{"formula": "Sn3SiC4", "sg": "P-43m", "xc": "PBE", "theoretical E_g (direct) [eV]": 1.675}
{"formula": "Ba2SrPb3O9", "sg": "Pm", "xc": "r²SCAN", "remark": "doubtful", "average DOS within approximately ±0.4 eV of the Fermi level [states/eV per atom]": 0.296}
{"formula": "spinel ZnSc2O4", "xc": "PBE", "directional harmonic mean hole mass ⟨1/m_h*⟩⁻¹ [m_e]": 0.950, "G_VRH [GPa]": 73.94, "aggregate Young's modulus Y (VRH) [GPa]": 190.1, "elastic stiffness coefficient c11 [GPa]": 224.4, "elastic stiffness coefficient c12 [GPa]": 109.5}
{"formula": "Zr2TiPdSi4", "sg": "Pm", "case": "+1.5% uniaxial strain along [001]", "xc": "MACE-MPA-0 (machine-learned potential)", "strain energy [meV per atom]": 1.044, "axial stress under uniaxial loading (tensile positive) [GPa]": 1.388}
{"formula": "2H-tungsten(IV) selenide", "measured": "static permittivity = 16 (in the basal plane)", "xc": "PBE+D3(BJ)", "static dielectric constant ε_0": 13}
{"formula": "MgPb4S3Se2", "sg": "Cm", "xc": "PBEsol", "theoretical band gap E_g [eV]": 0.6}
{"formula": "ScGaO3", "sg": "Cm", "xc": "PBE", "effective mass of electrons [m_e]": 0.40}
{"formula": "delta′-NbN", "sg": "P63/mmc", "case": "+1.6% biaxial strain in the (0001) plane, other dimensions held", "xc": "MACE-MPA-0 (machine-learned potential)", "lowest zone-centre optic mode frequency (negative when imaginary) [1/cm]": 176.3}
{"formula": "alpha-diselenium dibromide", "case": "at 2 GPa", "xc": "GW (G₀W₀@PBE)", "theoretical band gap E_g [eV]": 1.3}
{"formula": "MgHgS2", "sg": "P-4m2", "xc": "PET-OMat-S (machine-learned potential)", "lowest zone-centre optic mode frequency (negative when imaginary) [1/cm]": 54.36}
{"formula": "PbO", "sg": "P4/nmm", "case": "on the lattice of SnO", "xc": "r²SCAN+rVV10", "lowest zone-centre optic mode frequency (negative when imaginary) [1/cm]": 98.44}
{"formula": "NaZnCO3F", "sg": "P-6m2", "case": "at 4 GPa", "xc": "HSE06@PBE", "theoretical band gap E_g [eV]": 4.1}
{"formula": "Ga2CS", "sg": "R3m", "case": "uniaxial strain ε = +1% along [0001]", "xc": "MACE-MPA-0 (machine-learned potential)", "strain energy [meV per atom]": 0.622, "axial stress under uniaxial loading (tensile positive) [GPa]": 1.246}
{"formula": "MnNiP2S6", "case": "two-dimensional (2D) nanosheet, uniaxially strained by +2% along a shortest lattice vector, transverse dimensions unchanged", "xc": "PBE", "magnetic moment [Bohr magnetons per atom]": 0.7}
{"formula": "Cs2AgSbCl6", "sg": "P4/mmm", "case": "P4/mmm order with 33% unlike pairs", "xc": "HSE06", "remark": "doubtful: the run may have ended in a false, metastable or unconverged electronic or spin state", "theoretical band gap E_g [eV]": 0.2}
{"formula": "ZrPtSi", "sg": "F-43m", "case": "-1.5% biaxial strain in the (001) plane", "xc": "GW (G₀W₀@LDA)", "theoretical band gap E_g [eV]": 1.6}
{"formula": "Ti3Ta2Ru4Cu", "sg": "P4mm", "xc": "PBE", "theoretical band gap E_g [eV]": 0.0}
{"formula": "Hf2CSi", "sg": "Pmmn", "xc": "r²SCAN", "average DOS within approximately ±0.2 eV of the Fermi level [states/eV per atom]": 0.213}
{"formula": "rock-salt NaCl", "measured": "NaCl (Fm-3m): highest zone-centre phonon = 164 cm⁻¹ (film, far-infrared transmission)", "xc": "r²SCAN", "remark": "without LO-TO splitting", "highest Γ-point phonon frequency [1/cm]": 179}
{"formula": "rhombohedral lanthanum aluminum oxide", "sg": "R-3c", "case": "+3% isotropic strain within the (11-20) plane", "xc": "PBEsol", "directional harmonic mean hole mass ⟨1/m_h*⟩⁻¹ [m_e]": 1.313, "strain energy [meV per atom]": 21.55, "mean in-plane stress (negative in compression) [GPa]": 10.81}
{"formula": "Ba3Ti2PbO9", "sg": "Amm2", "case": "at 16 GPa", "xc": "CHGNet 0.3.0 (machine-learned potential)", "V/N [Å³ per atom]": 13}
{"formula": "Ge3Si", "sg": "R3m", "case": "shear strain of +3.6% between the [0001] and [11-20] directions", "xc": "GFN1-xTB (tight binding)", "remark": "doubtful: the gap is so narrow that the bands may be crossed or inverted", "theoretical E_g (direct) [eV]": 0.529}
{"formula": "BaCaHfZrO6", "sg": "Pmmm", "case": "constrained to the BaSrHfZrO6 lattice", "xc": "BLYP", "theoretical E_g (direct) [eV]": 3.456}
{"formula": "SnGeSe2", "sg": "Pmn21", "case": "+1.6% isotropic strain within the (010) plane", "xc": "rev-vdW-DF2", "longest Ge–neighbour distance in the first coordination sphere [Å]": 2.652, "out-of-plane strain normal to (010) [%]": -0.750}
{"formula": "ScIn2GaO6", "sg": "R3", "xc": "PBEsol", "effective mass of electrons [m_e]": 0.27}
{"formula": "VSi4C5", "sg": "P3m1", "xc": "PBEsol", "V/N [Å³ per atom]": 11}
{"formula": "PbSnGeTe4", "case": "two-dimensional (2D) nanosheet", "xc": "HSE06", "theoretical band gap E_g [eV]": 0.0}
{"formula": "Mg6AuPd", "sg": "P4/mmm", "xc": "PET-OMat-S (machine-learned potential)", "V/N [Å³ per atom]": 19}
{"formula": "Na3Ni2F7", "sg": "I4/mmm", "xc": "r²SCAN", "largest atomic spin magnetic moment [μB]": 1.720}
{"formula": "PbCdSeTe", "sg": "R3m", "xc": "PET-OMat-S (machine-learned potential)", "G_VRH [GPa]": 15.58, "aggregate Young's modulus Y (VRH) [GPa]": 41.94, "elastic stiffness coefficient c11 [GPa]": 67.89, "elastic stiffness coefficient c12 [GPa]": 36.16, "elastic stiffness coefficient c13 [GPa]": 34.46, "elastic stiffness coefficient c33 [GPa]": 63.04}
{"formula": "LiTl3Ga3Bi", "sg": "P4mm", "xc": "WC", "remark": "doubtful", "average DOS within approximately ±0.2 eV of the Fermi level [states/eV per atom]": 0.249}
{"formula": "cadmium(II) fluoride", "sg": "P42/mnm", "case": "-1.2% isotropic strain within the (001) plane", "measured": "unstrained CdF2 (Fm-3m): electron mass = 0.4 m_e", "xc": "PBE", "effective mass of electrons [m_e]": 0.42}